Calculated properties

crystal, space group, system, theory, remark, volume per atom [Å3/atom], observed
wurtzite MgS, P63mc, started as wurtzite, r2SCAN+D4, -, 22, MgS (Fm-3m): volume = 17.61 Å³/atom (diffraction)
GaB2P2Sb, "P3m1, #156", -, vdW-DF3-opt1, -, 17, -
FrLiHgTe2, "I-4m2, #119", -, HSE06, -, 35, -
Hf3NbCN3, "Amm2, #38", -1% equibiaxial strain in (001), HSE06, -, 11, -
PbH3BCl5NSi, "P2_1/m, #11", -, r2SCAN+rVV10, -, 21, -
Sb4S3, "R-3m, #166", -1% equibiaxial strain in (0001), rev-vdW-DF2, -, 26, -
rock-salt TaC, Fm-3m, +1.6% uniaxial strain along [110], MACE-MPA-0 (machine-learned potential), -, 11, unstrained TaC (Fm-3m): volume = 11.04 Å³/atom (diffraction)
Ba2IrO4, "I4/mmm, #139", -, BEEF-vdW, -, 16, -
Sc2NAs, R-3m, -, r2SCAN, -, 15, -
columbite-type SnO2, -, -4.5% equibiaxial strain in (100), PET-OMAD-S+D3(BJ) (machine-learned potential), -, 11, unstrained SnO2 (P42/mnm): volume = 11.91 Å³/atom (diffraction)
LuPdAl, "Pnma, #62", +3% strain applied along the [001] axis, PBEsol, -, 19, -
VPd3, Pm-3m, +0.5% biaxial strain in the (001) plane, AM05, -, 14, unstrained VPd3 (I4/mmm): volume = 14.34 Å³/atom (diffraction)
Sc3CoAg2, "Cmmm, #65", -, r2SCAN+rVV10, -, 18, -
Sr2GeO2S2, "C2/m, #12", -, PBEsol+D3, -, 18, -
TiZrCN, "R3m, #160", -, PBEsol, -, 11, -
CsKGe2Bi2, "P3m1, #156", -, LAK, -, 39, -
Ba2PbS3, "P-3m1, #164", -, PBEsol, -, 30, -
TaMo3S8, "Imm2, #44", under 3 GPa pressure, GFN1-xTB (tight binding), -, 16, -
Cs2AgCl, "Cmcm, #63", -, SevenNet-0 (machine-learned potential), -, 47, -
LaTiNi, Pnma, -, PBEsol, -, 20, -
Mn2CSb, "P6_3/mmc, #194", -, PBEsol, -, 13, -
Hf4C2AsS, P-6m2, +0.5% uniaxial strain along [0001], PBEsol, -, 15, -
Y2ScZn6Al6, "Fmmm, #69", +1.2% strain applied along the [001] axis, PBEsol, -, 18, -
C14H8N2, "P2_1, #4", -, HSE06+D3(BJ), doubtful: this method may have relaxed the cell to another structure than the given one, 10, "volume = 10.79 Å³/atom (173 K, diffraction)"
Li2InNiF8, Cmmm, at 6 GPa, PET-OMat-S (machine-learned potential), -, 11, -
MgHg7S4Se4, "P3m1, #156", -, r2SCAN, -, 27, -
LiHg2TlTe4, "Ama2, #40", -, PET-OMAD-S (machine-learned potential), -, 34, -
Ga6TeSe2S3, P3m1, -, LDA, -, 23, -
Mn3FeSn2F12, C2, -, r2SCAN, -, 15, -
In7NAs3Bi3, "R3m, #160", -, r2SCAN, -, 31, -
AlGa4NSb4, "R3m, #160", -, r2SCAN, -, 25, -
AgAu5In4Sb4, P-1, +1% biaxial strain in the (100) plane, MACE-MPA-0 (machine-learned potential), -, 25, -